Calculated properties

Q: What does PBEsol give for PbSi5N8 (R-3m)?
A: The calculated minimum vertical band gap is 0.929 eV.

Q: What does PBE0 give for rhombohedral barium carbonate (BaCO3) (R32)?
A: The calculated minimum vertical band gap is 6.902 eV.

Task: estimate the PBEsol result for tetragonal Li2CdTa2O7 (I4/mmm).
Answer: calculated minimum vertical band gap 2.318 eV

Task: estimate the PBEsol result for rock-salt RbBr (Fm-3m).
Answer: calculated minimum vertical band gap 4.060 eV
In experiments on RbBr (Fm-3m), the optical gap is 6.6 eV (lowest absorption peak).

Task: estimate the LDA result for a sheet of WMoSe4 (+3% biaxial strain in its plane).
Answer: calculated minimum vertical band gap 1.347 eV

Q: What does HSE06@PBE give for c-hafnia?
A: The calculated minimum vertical band gap is 5.495 eV.
In experiments on HfO2 (monoclinic, P21/c), the smallest direct gap is 5.61 eV (powder, 300 K, diffuse reflectance).

Task: estimate the revPBE+D3(BJ) result for GeSi3O8 (C2/m) (+1% biaxial strain in the (100) plane, other dimensions held).
Answer: calculated minimum vertical band gap 3.427 eV

Q: What does GLLB-SC give for orthorhombic HfSnO4 (Cmmm)?
A: The calculated minimum vertical band gap is 4.561 eV.

Q: What does rSCAN give for rhombohedral Ga2PI (R3m)?
A: The calculated minimum vertical band gap is 1.216 eV.

Task: estimate the PBE result for a sheet of GeBiSbTe4 (+4% uniaxial strain in its plane, at right angles to a shortest lattice vector, other dimensions held).
Answer: calculated minimum vertical band gap 0.799 eV

Q: What does mBJ give for luzonite-type Ga3AlAs4?
A: The calculated minimum vertical band gap is 1.753 eV.
When Ga0.75Al0.25As (alloy, F-43m) is measured, the band gap is 1.81 eV (film, 300 K, direct, reflectivity).

Task: estimate the LAK result for HgAsNI2 (Amm2) (on the lattice of HgPNI2).
Answer: calculated minimum vertical band gap 1.561 eV